Calculated properties

crystal	symmetry	case	theory	remark	result	expt.
AgAlSe2	P42/m	-	TPSS	-	volume 32.4 Å³/atom	AgAlSe2 (I-42d): volume 23.83 Å³/atom (diffraction)
ScTiInAl	I4/mmm	on the lattice of ZrScInAl	r²SCAN	-	density of states within about 0.2 eV of the Fermi level 0.433 states/eV per atom; spin polarisation near the Fermi level 28.84 %; largest spin moment on one atom 1.351 μB	-
RbMg4P2Bi	P4/mmm	-	vdW-DF-C09	doubtful: it includes the strain energy of another functional's geometry	formation energy -0.50 eV/atom	-
MoRuNiAl	F-43m	on the lattice of TiRuNiAl	GGA-PBEsol	-	magnetic moment 0.24 μB/atom	-
CsK2Nb3O9	P3m1	-	DD-r²SCANH	-	calculated band gap 4.57 eV	-
CaMgTl2BrCl5	P1	-	r²SCAN	doubtful: the cells may differ in a second way, such as a distortion that only some of them made, so their differences needn't come from the stated change	mean electronic relative permittivity 3.451	-
TaRuRhCu	Pmmm	-	AM05	-	density of states within about 0.2 eV of the Fermi level 0.919 states/eV per atom; mean Fermi velocity 2.748 10⁵ m/s	-
ordered Ba0.5Sr0.5F	R-3m	-	optB86b-vdW	-	volume 28.0 Å³/atom	-
wurtzite HgTe	-	-	r²SCAN	-	volume 35.6 Å³/atom	HgTe (F-43m): volume 33.85 Å³/atom (diffraction)
Sc3Ti3In2	Amm2	-	r²SCAN	-	density of states within about 0.2 eV of the Fermi level 0.748 states/eV per atom; spin polarisation near the Fermi level 30.04 %; largest spin moment on one atom 1.249 μB	-
orthorhombic SiS2	Ibam	-3% uniaxial strain along [100]	optPBE-vdW	without LO-TO splitting	highest zone-center phonon 595 cm-1	unstrained SiS2 (bulk chain structure of edge-sharing tetrahedra, Ibam): highest zone-centre phonon 630 cm⁻¹ (Raman)
CsIrS2	P63/mmc	-	HSE	-	formation energy -0.81 eV/atom	-
Ag2BiGaSe4	I-4	-	GGA-PBEsol	-	volume 27.4 Å³/atom	-
MgAgCu2	I4/mmm	-	EAM (force field)	-	elastic constant C44 48.98 GPa; Poisson's ratio (Hill average) 0.378; longitudinal speed of sound in a polycrystal 4.610 km/s; transverse speed of sound in a polycrystal 2.043 km/s; elastic Debye temperature 272.6 K	-
NaLaLiInCl6	R3	-	r²SCAN	-	static dielectric constant 14.4	-
CsIrTe2	P63/mmc	-	SOGGA11	-	elastic Debye temperature 174.8 K	-